DFT results

Experimentally, GaTeCl (Pnnm) has a volume of 28.80 Å³/atom (diffraction). According to r2SCAN+rVV10, orthorhombic GaTeCl (space group Pnnm) has a volume of 28.7 A^3/atom.

At the DFT (r2SCAN) level, layered LiRhO2 (space group R-3m) shows a volume of 9.4 A^3/atom.

According to r2SCAN+rVV10, rhombohedral CeSrN$_{2}$ (space group R-3m) has a total magnetic moment per atom of 0.00 μB/atom.

According to r2SCAN+rVV10, cubic PtBa$_{2}$ (space group Fm-3m) has a crystallographic density D$_{x}$ of 7.13 g cm⁻³, a signed distance to the hull of all other phases (positive above) of 7 meV atom⁻¹, an E$_{coh}$ of 4.19 eV atom⁻¹ and a total DOS at the Fermi energy of 0.57 per eV per atom.

At the DFT code (r2SCAN) level, In$_{4}$P$_{3}$As on In$_{2}$PAs (ε = +0%) with anion-first stacking (remark: positive if it keeps its carrier in the second material) shows a conduction band edge offset of 0.151 eV.

According to r2SCAN+rVV10, NiAs-type PtBi (space group P63/mmc) has a crystallographic density D$_{x}$ of 14.79 g cm⁻³, a signed distance to the hull of all other phases (positive above) of -55 meV atom⁻¹, an E$_{coh}$ of 4.60 eV atom⁻¹ and a total DOS at the Fermi energy of 0.44 per eV per atom.

At the DFT (r2SCAN) level, rhombohedral Zr$_{5}$Hg$_{2}$N$_{4}$ (space group R-3m) shows a total DOS at the Fermi energy of 0.29 per eV per atom.

At the HSE06, with the vacuum from r2SCAN+rVV10 level, the (111) surface of YInF6 (space group Amm2) (against: GaAs) shows a HSE06 ionization potential of 11.14 eV and a depth of the HSE06 conduction band minimum below the vacuum level of 4.69 eV.

At the r2SCAN+rVV10 level, the hexagonal MgCsCl$_{3}$ (10-10) surface (space group P6$_{3}$/mmc) shows an ionization energy of 6.48 eV.

According to HSE06, with the vacuum from r2SCAN, the (101) surface of HgSeSO7 (space group P21) has a HSE06 ionization potential of 10.17 eV and a depth of the HSE06 conduction band minimum below the vacuum level of 6.42 eV.

According to DD-r2SCANH with spin-orbit coupling, cubic TiCu$_{4}$Se$_{4}$ (space group P-43m) has an energy by which the lowest direct gap exceeds the band gap with the DD-r2SCANH functional of 0.11 eV.

At the DFT (PBE) level, Ir2GaB2 (space group I4/mmm) shows a total magnetic moment per atom of 0.00 μB/atom.

At the r2SCAN+rVV10 level, rhombohedral SnF$_{3}$ (space group R-3) shows a crystallographic density D$_{x}$ of 4.62 g cm⁻³, a signed distance to the hull of all other phases (positive above) of 37 meV atom⁻¹ and an E$_{coh}$ of 4.14 eV atom⁻¹.

According to DFT (PBE), hexagonal Al$_{2}$Pt$_{3}$Ac (space group P6/mmm) has a total magnetic moment per atom of 0.00 μB/atom.

According to DFT (PBE), tetragonal Ga$_{2}$Th (space group I4$_{1}$/amd) has a total magnetic moment per atom of 0.00 μB/atom.

At the DFT (r2SCAN) level, anti-K2NiF4-type K$_{4}$OBr$_{2}$ shows a ΔH$_{f}$ of -1.65 eV atom⁻¹.

At the DFT code (r2SCAN) level, Si, doped with 10^19.3 cm⁻³ Ga, grown at 950 °C (remark: an upper limit) shows a base-10 logarithm of the compensating charge per cubic centimeter of 12.

At the DFT (r2SCAN) level, tetragonal Ir$_{4}$PrB$_{4}$ (space group P4$_{2}$/n) (remark: 4f moments left out) shows a total magnetic moment per atom of 0.00 μB/atom.

At the r2SCAN+rVV10 level, tetragonal Nb$_{8}$Ba$_{3}$O$_{13}$ (space group I4/mmm) shows a crystallographic density D$_{x}$ of 6.86 g cm⁻³, a signed distance to the hull of all other phases (positive above) of 42 meV atom⁻¹, an E$_{coh}$ of 6.82 eV atom⁻¹ and a total DOS at the Fermi energy of 0.21 per eV per atom.

At the r2SCAN+rVV10 level, the trigonal LaCsSeS (01-12) surface (space group P3m1) shows an E$_{surf}$ of 0.46 J m-2.

At the DFT (PBE) level, the tetragonal Ga$_{2}$Hg$_{5}$Te$_{8}$ (001) surface (space group P-4m2) shows a work function φ of 5.02 eV.

At the hybrid DFT (HSE06) level, α-HfNI shows a calculated energy band gap of 2.60 eV.

At the RPBE level, the hexagonal CoThP (10-12) surface (space group P6$_{3}$/mmc) shows a C adsorption energy (RPBE) of 2.10 eV.

According to our DFT code (PBEsol), SiO2: α-quartz with 2 N, 1 P and 1 H added, and 1 O and 1 Si removed, in charge state +1, structure 3bcab9 has an energy referenced to the starting point of -1.66 eV.

At the r2SCAN+rVV10 level, rhombohedral Al$_{2}$ZnSe$_{3}$S (space group R-3m) shows a volume of 20.1 A^3/atom.

According to VASP (PBEsol with hybrid band edges), SnS, doped with 10^20 cm⁻³ Na and 10^19.4 cm⁻³ Pb, grown at 300 °C with anion share 1 (remark: in holes, at the solubility limit) has a log₁₀(doping limit/cm⁻³) of 19.71.

According to r2SCAN+rVV10, the hexagonal BiPdLa (10-13) surface (space group P6$_{3}$mc) has an E$_{surf}$ of 1.11 J m-2.

At the DFT (r2SCAN) level, rhombohedral PdNi$_{8}$Ca$_{3}$ (space group R-3m) shows a crystallographic density D$_{x}$ of 6.57 g cm⁻³, an E$_{coh}$ of 4.15 eV atom⁻¹ and a total DOS at the Fermi energy of 0.611 per eV per atom.

At the DFT (r2SCAN) level, hexagonal CuLaO$_{2}$ (space group P6$_{3}$/mmc) shows a ΔH$_{f}$ of -2.50 eV atom⁻¹.

According to DFT (r2SCAN), monoclinic PdNiO$_{4}$ (space group P2/c) has a ΔH$_{f}$ of -0.63 eV atom⁻¹.

According to PET-MAD, on a structure that it relaxed and DFT didn't, the trigonal CdTi$_{3}$Mg$_{2}$C$_{2}$ (0001) surface (space group P3m1) has a ΔE$_{ads}$ of Cl* (MLFF energy, MLFF-optimised geometry) of -1.86 eV, an OH adsorption energy from relaxation with a machine-learned potential of -1.76 eV and a ΔE$_{ads}$(Cl) − ΔE$_{ads}$(OH) (MLIP energies, MLIP-relaxed geometry) of -0.10 eV.

At the VASP (PBEsol) level, GaAs doped to 10^16.4 cm⁻³ with carbon and heat-treated at 400 °C following growth at 500 °C in 10^−1 bar of hydrogen with the anion chemical potential a fraction 0.2 of the way from the anion-poor to the anion-rich limit (remark: an upper limit) shows a base-10 logarithm of the compensating charge per cubic centimeter of 12.